WC-type molybdenum mononitride
functional: PBEsol
V/N: 9.9 Å³ per atom
experimental value: MoN (P63mc): volume 10.01 Å³/atom (diffraction)

Na2TaBiO6 [R3]
functional: MACE-MPA-0 (machine-learned potential)
polycrystalline shear modulus in the Voigt-Reuss-Hill approximation: 53.42 GPa
VRH Young's modulus: 138.6 GPa
c11: 209.9 GPa
c12: 60.37 GPa
c13: 75.09 GPa
c33: 182.5 GPa

sphalerite (zinc sulfide), uniaxial [110] strain of +3%
functional: PBEsol
remark: doubtful: two programs disagree under PBEsol
directionally averaged lattice thermal conductivity at 300 K without isotope scattering: 40.00 W/m·K

anatase hafnium oxide, uniaxial [001] strain of -1%
functional: r2SCAN
V/N: 13.8 Å³ per atom
experimental value: unstrained HfO2 (P21/c): volume 11.53 Å³/atom (diffraction)

rhombohedral Li₂HfI₆ [R3̄, no. 148]
functional: LDA
remark: without LO-TO splitting
highest-frequency Γ mode without LO–TO splitting: 281 cm-1

monoclinic In₂Al₂PAs₃ [Cm, no. 8]
functional: r2SCAN
remark: doubtful
low-frequency dielectric constant: 11.7

FrNa2AsS4 [I-42m]
functional: PET-MAD-S 1.6 (machine-learned potential)
polycrystalline shear modulus in the Voigt-Reuss-Hill approximation: 5.28 GPa
VRH Young's modulus: 14.74 GPa
c11: 41.13 GPa
c12: 23.71 GPa
c13: 15.29 GPa
c33: 29.81 GPa

RbKAuAs [Ama2]
functional: r2SCAN
ΔH_f: -0.61 eV/atom